First-principles data

Calculations on tetragonal HfNi2As2 (I4/mmm, No. 139) with AM05 yield a density of electronic states g(E) within roughly 0.2 eV on either side of the Fermi level of 0.515 states/eV per atom.
Calculations on Cu3Fe7Ni2Pd2 (P4mm) with HSE06 hybrid DFT yield a net magnetization of 1.69 μB per atom.
With DFT (PBEsol), we obtain for orthorhombic MnFePtCo (Imm2, No. 44) (ε_[100] = -3.6%, uniaxial) a volume of 11.7 Å3/atom.
With HSE06 hybrid DFT, we obtain for tetragonal Hf2FeCu (P4/mmm, No. 123) a formation enthalpy of 0.05 eV per atom.
With PET-OMAD-S (machine-learned potential), we obtain for tetragonal Mg5RhCu (P4/mmm, No. 123) a lowest q = 0 optical phonon frequency ν_opt (minus sign if imaginary) of 70.67 cm⁻¹.
With vdW-DF-C09, we obtain for tetragonal AgSbF4 (P4/mmm, No. 123) a reciprocal of the direction-averaged inverse hole effective mass of 1.711 m0.
Calculations on tetragonal V3Ta5 (P4/mmm, No. 123) with MS2 yield a density of electronic states g(E) within roughly 0.2 eV on either side of the Fermi level of 1.623 states/eV per atom.
With PET-OMat-S (machine-learned potential), we obtain for TaNb3As2P2 (C2) (+1.5% biaxial strain in the (001) plane) a strain energy of 8.916 meV per atom and a mean in-plane stress (negative in compression) of 5.433 GPa.
Calculations on tetragonal V3NbFe2 (P4/mmm, No. 123) with DFT-LDA yield a density of electronic states g(E) within roughly 0.2 eV on either side of the Fermi level of 1.364 states/eV per atom, a spin polarization ratio near the Fermi energy of 25.81 % and a largest local magnetic moment (spin contribution) of 0.625 Bohr magnetons.
With r2SCAN+D3(BJ)-ATM+SOC, we obtain for GaAlBSb3 (Cm) (P1 order with 57% unlike pairs) (remark: doubtful: it includes the strain energy of another functional's geometry) a formation enthalpy of 0.08 eV per atom.
Calculations on Pt12AlSi3 (P4/mmm) with mBEEF yield a density of electronic states g(E) within roughly 0.4 eV on either side of the Fermi level of 0.360 states/eV per atom.
With r2SCAN meta-GGA, we obtain for AgBiSiSe4 (I-4) a volume of 27.9 Å3/atom.
With PBEsol+SOC, we obtain for SrMnTeO6 (P312) a largest local magnetic moment (spin contribution) of 2.655 Bohr magnetons and a max. abs. orbital moment on a single atom of 0.023 Bohr magnetons.
With PET-OMat-S (machine-learned potential), we obtain for Ta5Mo3 (P4/mmm) a volume of 17.2 Å3/atom.
Calculations on monoclinic Sc2In2Al3N7 (Cm, No. 8) (ε_[010] = -1.6%, uniaxial) with DFT (PBEsol) yield a volume of 10.4 Å3/atom.
With HSE12s, we obtain for orthorhombic lead ferrotantalate (Pb2FeTaO6) (Pmm2, No. 25) (ε_[001] = +2%, uniaxial) (remark: not the ground state) a largest local magnetic moment (spin contribution) of 4.316 Bohr magnetons. When unstrained Pb2FeTaO6 (alloy, R3m) is measured, the ordered moment is 3.08 μB (for Fe, 10 K, neutron powder diffraction).